Simulation summary

Crystal, Space group, System, Theory, Remark, Result, experimental value
FeRhPdZn, F-43m, -, HSE06, doubtful: it includes the strain energy of another functional's geometry, formation energy -0.6 eV per atom, -
ScGe2, Cmcm, "(100) surface, 5.8 Å film", BEEF-vdW, -, density of states within about 0.2 eV of the Fermi level 0.802 states/eV per atom, -
Cu4RbSe3, "P4/mmm, no. 123", "Cd-on-Cu substitution (Cd_Cu), 1-in-16 replacement", r2SCAN, -, density of states within about 0.4 eV of the Fermi level 0.405 states/eV per atom, -
AlZn3ScO6, "R3m, no. 160", -, GW (G0W0 from r²SCAN), -, computed widest gap near the Fermi level 4.138 eV; computed gap between filled and empty levels 4.138 eV, -
Ru2LaP2, "I4/mmm, no. 139", "(1 0 1) surface plane, film thickness 11.3 Å", r2SCAN, -, computed band gap 0.0 eV, "bulk Ru2LaP2 (I4/mmm): band gap = 0 eV (a metal, no gap)"
Ba5V5O14, P-3m1, "S substituting for V (site 2 of 3), 1 in 5", r2SCAN, doubtful, density of states within about 0.4 eV of the Fermi level 0.144 states/eV per atom; spin polarisation near the Fermi level 97.02 %; net spin moment of the cell 6 μB, -
In2NiPd, "Fm-3m, no. 225", "(1 1 0) surface plane, film thickness 9.0 Å", PBEsol, -, computed band gap 0.0 eV, -
Ag3SbTe4, "C2/m, no. 12", "Po-on-Te substitution (Po_Te) (next to 4 Ag and 2 Sb), 1-in-12 replacement", PET-MAD-S 1.6 (machine-learned potential), -, substitution energy 0.2 eV, -
CeTeCl, "P4/nmm, no. 129", -, r2SCAN, -, density of states within about 0.2 eV of the Fermi level 3.185 states/eV per atom; spin polarisation near the Fermi level 99.56 %; largest spin moment on one atom 0.928 μB, -
IrTa, Pmma, "Bi replacing Ir (site 2 of 2), on 1 of 12 sublattice sites", r2SCAN, -, density of states within about 0.4 eV of the Fermi level 0.682 states/eV per atom, -
La5As4Bi, "I4/mmm, no. 139", "(1 1 0) surface plane, film thickness 6.2 Å", HSE12s, -, electron affinity 3.6 eV, -
Ga2PAs, -, "thin (0001)-oriented layer, approximately 13 Å thick, with In on the outermost Ga sites", WC, -, density of states within about 0.2 eV of the Fermi level 0.710 states/eV per atom, -
Cd5S2Se3, I-4m2, "(100) surface, 8.5 Å film", HSE06, -, surface energy 0.3 J/m², -
CuCo2Ti3, "P-3m1, no. 164", "(10-10) surface plane, film thickness 7.2 Å", r2SCAN, doubtful, work function 3.6 eV, -
In3HfSc2, "P4/mmm, no. 123", "(1 0 1) surface plane, film thickness 12.2 Å", rev-vdW-DF2, -, density of states within about 0.2 eV of the Fermi level 0.940 states/eV per atom, -
FeYSi, "P4/nmm, no. 129", "neutral Y vacancy (V_Y), 24 atoms/cell", r2SCAN, -, mean outward shift of the defect site's first shell of neighbours -0.008 Å; largest shift of a host atom 0.089 Å, -